Computed values

formula	symmetry	system	theory	remark	result	experiment
NbRh(1 0 1) slab	No. 123	film 11.4 angstroms in thickness	r2SCAN	doubtful: the cells may differ in a second way, such as a distortion that only some of them made, so their differences needn't come from the stated change	surface energy σ 2.3 J m-2	-
Y2PdGa	No. 225	neutral Pd(Ga) center, 32 atoms per supercell, pure elements as reference	r2SCAN+SOC	-	E_f -0.6 eV	-
MgTi4S8	No. 166	Se(S) center (4-fold site), x_Se = 12.5%	AM05	-	near-Fermi-level density of states (DOS, window half-width ≈ 0.4 eV) 0.503 states/eV per atom	-
CrAl12	Im-3	(001) surface, 7.5 Å film	HSE06	-	E_vac − EF 4.1 eV	-
Nb2W3Mo2	No. 166	neutral W(Nb) center, 28 atoms per supercell, pure elements as reference	SCAN+rVV10	doubtful: it includes the strain energy of another functional's geometry	E_f 0.3 eV	-
Ba3Ga2Si4(0 0 1) slab	No. 12	film 8.8 angstroms in thickness	SOGGA	doubtful: it includes the strain energy of another functional's geometry	surface energy σ 0.7 J m-2	-
CoSn2	-	thin (100)-oriented layer, ~13 Å thick	HSE06	-	computed VBM–CBM gap 0.0 eV	-
beta-WB	Cmcm	-	r2SCAN	-	a-axis length 3.161 Å; lattice parameter b 8.458 Å; length of lattice vector c 3.095 Å	a = 3.135, b = 8.454, c = 3.066 Å (on the paper's own axes)
FeAs	-	thin (001)-oriented layer, thickness of about 9 Å, with substitution of the outermost As by Bi	r2SCAN	doubtful	E_vac − EF 4.3 eV	-
V2Nb3Ta2C7	No. 160	-	PBEsol	-	C33 543.6 GPa; C44 248.2 GPa; Voigt-Reuss-Hill Poisson ratio ν_VRH 0.229	-
β-HCoO2(10-10) slab	-	film 4.9 angstroms in thickness	r2SCAN+rVV10	-	surface energy σ 3.0 J m-2	-
LaNiAl4Ge2	No. 166	-	PBEsol	-	lowest optical-branch frequency at the BZ center (negative for an imaginary mode) 81.15 cm-1	-
Ca3Au8Si3	P-1	Pd substituting for Au (site 4 of 4), 1 in 16	WC	-	near-Fermi-level density of states (DOS, window half-width ≈ 0.4 eV) 0.365 states/eV per atom	-
KOsOBr4	-	two-dimensional crystal	rMGGAC	-	E_vac − EF 6.8 eV	-
kesterite-type Cu2ZnSnSe4	-	Cr(Sn) center, x_Cr = 20%	LDA	doubtful: the run may have ended in a false, metastable or unconverged electronic or spin state	total spin moment per cell 0.000 Bohr magnetons; largest on-site spin moment 0.000 Bohr magnetons	-
Pt4AgZn5	P4/mmm	neutral Pt vacancy (site 2 of 2), 40-atom cell, from the pure elements	MACE-MPA-0 (machine-learned potential)	-	E_f 1.2 eV	-